Calculations on B1 cadmium monoxide (at 6 GPa) with PBEsol yield a volume of 12 Å³/atom. As measured, CdO (Fm-3m) at ambient pressure has a volume of 12.94 Å³/atom (diffraction). With r2SCAN, we obtain for potarite (PdHg) (P4/mmm) a bulk modulus of 130 GPa. Calculations on Al6PN5 (P31m) with PBEsol yield a mean electron mass of 0.29 m_e. Calculations on tetragonal gallium aluminum phosphide GaAlP2 (P-4m2) with LDA yield a volume of 20 Å³/atom. With PBEsol, we obtain for fluorite-type AuGa2 (remark: doubtful) an electron-phonon coupling constant λ of 0.517. Experiment gives it an electron–phonon coupling constant of 0.442 (fluorite, single crystal, by McMillan's formula, from measured Tc, assuming mu* = 0.1). Calculations on tetragonal InBN2 (P-4m2) with PET-MAD-S 1.6 (machine-learned potential) yield a bulk modulus of 221 GPa. Calculations on tetragonal WSiAs (P4/nmm) with PBEsol yield an energy of formation of -0.1 eV/atom. With PBEsol, we obtain for VAlN2 (P-4m2) an elastic constant C12 of 136.8 GPa, an elastic constant C13 of 145.0 GPa, an elastic constant C33 of 242.9 GPa, an elastic constant C44 of 92.36 GPa, a Poisson's ratio (Hill average) of 0.345 and a longitudinal speed of sound in a polycrystal of 7.977 km/s. Calculations on VTa2C3 (P-3m1) with LDA (remark: doubtful: it includes the strain energy of another functional's geometry) yield an energy of formation of -0.6 eV/atom. Calculations on calcite-type cadmium(II) carbonate with PBEsol yield a volume of 11 Å³/atom. In the lab, CdCO3 (R-3c) shows a volume of 11.39 Å³/atom (diffraction). With HSE06@PBE, we obtain for B3 zinc monoxide (+2.4% biaxial strain in the (001) plane) a computed band gap of 2.3 eV. Measurements on unstrained ZnO (zinc blende, F-43m) find a band gap of 3.27 eV. Calculations on cubic elemental lead (Fm-3m) (at 1 GPa) with MEAM (force field) yield a volume of 30 Å³/atom. In experiments on Pb (Fm-3m) at ambient pressure, the volume is 30.32 Å³/atom (diffraction).